Simulation summary

At the r2SCAN level, lead replacing hafnium (site 1 of 3) in Zr2Hf5N7 in I4/mmm (20% Pb-doped) shows a density of states within about 0.4 eV of the Fermi energy of 0.234 states/eV per atom. At the EAM (force field) level, Au6Cu7 in R-3m shows a lowest zone-center optical phonon frequency (negative if imaginary) of 23.96 cm⁻¹. At the r2SCAN level, Ba2PdSn6 in P-3m1 shows a heat of formation of -0.56 eV per atom. According to LDA, a neutral platinum-site vacancy (site 3 of 4) in Sn2AlPt9 in P4/mmm (24 atoms per supercell) has a density of states within about 0.4 eV of the Fermi energy of 0.448 states/eV per atom. At the r2SCAN+D3(BJ) level, nitrogen replacing sulfur (site 3 of 4) in Sn3TiS8 in P-3m1 (1 of 24 replaced) shows a total spin moment per cell of 0.997 μB. At the MS-B86bl level, a (11-20) slab of PtSrSb in P-6m2 (11.3 Å slab) (remark: doubtful: it includes the strain energy of another functional's geometry) shows a surface energy per unit area of 0.87 J/m^2. At the HSE06 level, Ir2Ba in P4_332 shows a density of states within about 0.4 eV of the Fermi energy of 0.516 states/eV per atom. According to PBEsol, manganese replacing copper in InCu2Ho in Fm-3m (1 of 16 replaced) has a total spin moment per cell of 33.63 μB and a largest single-site spin moment (m_max) of 3.691 μB. According to PBEsol, the (110) surface of TiTaWAl in P4mm (11.5 Å film) has a workfunction of 4.87 eV. According to HSE06, a (10-10) slab of C14 ReBe2 (11.3 Å slab) has a calculated energy gap of 0.00 eV. According to HISS+SOC, a (0001) slab of Mo2TaTi2 in R-3m (4.6 Å slab) has a workfunction of 3.58 eV. At the PBEsol level, IrMn3Hf4 in Pmmm shows a total magnetic moment per atom of 0.14 μB/atom. According to Hartree-Fock, Na4Ba4Se3SF4 in I4mm has a calculated energy gap of 10.02 eV. At the SG4 level, a neutral tantalum-site vacancy (next to 8 Mo) in IrMo3Ta4 in Pmmm (32-atom simulation cell, with respect to the elemental phases) (remark: doubtful: it includes the strain energy of another functional's geometry) shows a formation enthalpy of 5.46 eV. According to r2SCAN, a (001) slab of yttrium scandate in Pnma (10.8 Å slab) has an electron affinity of 1.77 eV. At the HSEsol level, a neutral tungsten-on-silicon antisite defect (site 4 of 5) in MoW4Ge5Si5 in Cm (30 atoms per supercell) shows a density of states within about 0.4 eV of the Fermi energy of 0.225 states/eV per atom. At the HSE06 level, phosphorus replacing arsenic in Ni5SiAs in P4/mmm (1 of 4 replaced) shows a density of states within about 0.4 eV of the Fermi energy of 0.380 states/eV per atom. At the r2SCAN level, Ga2Se2S3 in Cm (remark: doubtful) shows an electron band mass of 0.71 m_0. At the r2SCAN level, K4Cd2PbSn in Amm2 (remark: doubtful: the gap is so narrow that the bands may be crossed or inverted) shows a calculated energy gap of 0.13 eV. According to r2SCAN, Mg2Rh in C2/m has a lattice parameter a of 4.490 Å, a lattice parameter b of 4.489 Å, a cell parameter along the c axis of 5.487 Å, a D_calc of 4.981 g/cm³, an average nearest-neighbor distance ⟨dNN⟩ of 2.664 Å and an avg. distance from Rh to its 8 NNs of 2.666 Å. According to r2SCAN, a neutral indium-on-boron antisite defect in Al2InBP4 in Pm (32 atoms per supercell) has a mean outward relaxation of the nearest neighbours around the defect of 0.405 Å and a maximum host-atom displacement of 0.449 Å. At the vdW-DF2 level, a (100) slab of Ru2NdGe2 in I4/mmm (6.3 Å slab) shows a density of states within about 0.2 eV of the Fermi energy of 0.743 states/eV per atom. At the LDA level, a (110) slab of SnAg2Te3 in Cmc2_1 (6.7 Å slab) (remark: doubtful: it includes the strain energy of another functional's geometry) shows a surface energy per unit area of 0.34 J/m^2. At the HSE06 level, Al4BaO7 in Pmn2_1 shows a calculated largest eigenvalue gap in the neighborhood of the Fermi level of 6.074 eV and a calculated gap between the highest occupied and lowest unoccupied levels of 6.074 eV. According to r2SCAN, RuZn3CaO6 in R-3c has a calculated energy gap of 0.27 eV. In experiments on Sb2S2Se (alloy, Pnma), the band gap is 1.42 eV (film, optical transmission). According to HSE06+D3(BJ), Sb2S2Se in R-3m has a calculated largest eigenvalue gap in the neighborhood of the Fermi level of 0.881 eV and a calculated gap between the highest occupied and lowest unoccupied levels of 0.881 eV. At the PBEsol level, a neutral iridium-site vacancy in Pt4IrSc5 in P4/mmm (40 atoms per supercell) shows a density of states within about 0.4 eV of the Fermi energy of 0.646 states/eV per atom. According to HSE06, a (010) slab of AlGa2B2As5 in Cm (3.7 Å slab) has an ionization energy of 5.88 eV. According to r2SCAN+rVV10, a neutral tellurium-site vacancy (site 2 of 8) in VMo2WTe8 in P3m1 (36-atom simulation cell, with respect to the elemental phases) has a formation enthalpy of 2.07 eV. At the sX-LDA level, a (001) film of RbAgS3 (about 10 Å thick (on the ordered crystal's own axes)) shows an electron affinity of 3.18 eV. At the HSE06 level, zirconium replacing titanium in B2 TiBe (1 of 32 replaced) shows a substitution energy E_sub of 0.33 eV. According to HSE06, a (100) slab of Zn3Cd2S4Se in Imm2 (7.9 Å slab) has a surface energy per unit area of 0.39 J/m^2.